Computed values

At the PBE level, NaYO2 (R-3m, no. 166) shows a V/N of 14 A^3/atom. In the lab, NaYO2 (C2/c) shows a volume of 13.62 Å³/atom (diffraction).